Computed values

When monoclinic Sn7S2Se2Te3 [No. 12] is calculated with DFT-PBEsol, the volume per atom is 27.5 Å3/atom.

We ran DFT (r2SCAN) on monoclinic InGa3Al4As8 [No. 5] (under 4.5 GPa) and found that its volume per atom is 22.2 Å3/atom.

We ran r2SCAN+SOC on trigonal Nb3TiC2Ge2 [No. 156] and found that its volume per atom is 14.1 Å3/atom.

We ran DFT-PBEsol on Ni2AuCuSn4 [P312] and found that its volume per atom is 18.4 Å3/atom.

We ran rev-vdW-DF2 on monoclinic Ti2HfS4Se2 [No. 8] and found that its volume per atom is 20.8 Å3/atom.

We ran DFT (r2SCAN) on rhombohedral MgLuPd4In2 [No. 166] and found that its volume per atom is 17.6 Å3/atom.

When monoclinic BaCuBiS3 [No. 11] is calculated with MACE-MPA-0 (machine-learned potential), the volume per atom is 26.0 Å3/atom.

When InGaB2P4 [C2] (Amm2 order) is calculated with DFT (r2SCAN), the volume per atom is 16.8 Å3/atom.

When orthorhombic CCl2F3I [No. 64] is calculated with r2SCAN+D3(BJ), the volume per atom is 21.0 Å3/atom.

We ran hybrid DFT (HSE06) on Cd3PbS2Te2 [R3m] and found that its volume per atom is 32.2 Å3/atom.

We ran DFT-PBEsol on InGa2Al3As6 [P3m1] and found that its volume per atom is 23.7 Å3/atom.

We ran DFT-PBEsol on 21R-silicon carbide and found that its volume per atom is 10.4 Å3/atom. Experiment gives SiC (P3m1) a volume of 10.34 Å³/atom (diffraction).

We ran DFT-PBEsol on trigonal Zr6Ge2N [No. 162] (+1% biaxial strain parallel to (11-20)) and found that its volume per atom is 20.0 Å3/atom.

When rhombohedral Cs2Rb2HgSb2 [No. 166] is calculated with PET-MAD-S 1.6 (machine-learned potential), the volume per atom is 52.6 Å3/atom.

We ran optB88-vdW on tetragonal NbAu [No. 123] (+1% biaxial strain parallel to (001)) and found that its volume per atom is 17.8 Å3/atom.

We ran DFT-PBEsol on ZrPt2Ga [P42/mmc] and found that its volume per atom is 16.4 Å3/atom.

When rhombohedral Sr3NiPtO6 [No. 167] is calculated with DFT-PBEsol, the volume per atom is 13.2 Å3/atom.

We ran SevenNet-0 (machine-learned potential) on tetragonal Ca5Au4Mg [No. 123] (uniaxially strained by +1.2% along [001]) and found that its volume per atom is 25.8 Å3/atom.

We ran PET-OMAD-S (machine-learned potential) on PdPtBi2O8 [P2/m] (+0.5% biaxial strain in the (100) plane) and found that its volume per atom is 12.9 Å3/atom.

When orthorhombic CoNiInSb [No. 51] is calculated with MACE-MPA-0 (machine-learned potential), the volume per atom is 17.5 Å3/atom.

When TaMoRh2 [P4/mmm] is calculated with SevenNet-l3i5 (machine-learned potential), the volume per atom is 15.5 Å3/atom.

We ran DFT (r2SCAN) on monoclinic Pd4AgAu2 [No. 12] and found that its volume per atom is 16.0 Å3/atom.

We ran DFT-PBEsol on Fr4K2ICl5 [P-3m1] (at 6 GPa) and found that its volume per atom is 32.1 Å3/atom.

We ran PET-OMat-S+D3(BJ) (machine-learned potential) on alpha-carbon tetrafluoride [No. 15] (under 1 GPa) and found that its volume per atom is 12.4 Å3/atom. Experiment gives CF4 (C2/c) at ambient pressure a volume of 13.28 Å³/atom (diffraction).

When triclinic C14H14Cl2N2OZn [No. 2] (under 2 GPa) is calculated with HSE06+D3(BJ), the volume per atom is 9.4 Å3/atom. Measurements on C14H14Cl2N2OZn (P-1) at ambient pressure find a volume of 11.29 Å³/atom (293 K, diffraction).

When cubic MgAuSb [No. 216] (-2% biaxial strain parallel to (001)) is calculated with DFT (r2SCAN), the volume per atom is 22.3 Å3/atom.

We ran PET-OMat-S (machine-learned potential) on rhombohedral platinum [No. 166] and found that its volume per atom is 15.7 Å3/atom. As measured, Pt (Fm-3m) has a volume of 15.08 Å³/atom (diffraction).

When La4GeAsTe2 [P2/m] is calculated with DFT (r2SCAN), the volume per atom is 32.4 Å3/atom.

When tetragonal Mg2GaO4 [No. 139] is calculated with optPBE-vdW, the volume per atom is 11.1 Å3/atom.

When trigonal Mg3Pd4Hg2 [No. 164] is calculated with PET-MAD-S 1.6 (machine-learned potential), the volume per atom is 16.8 Å3/atom.

When orthorhombic Co3Zn2B2 [No. 65] (collinear AFM, moments changing sign from one (100) plane to the next) is calculated with hybrid DFT (HSE06), the volume per atom is 10.3 Å3/atom.

We ran r2SCAN+D3(BJ)-ATM on tetragonal Mo5W4Al [No. 123] and found that its volume per atom is 15.6 Å3/atom.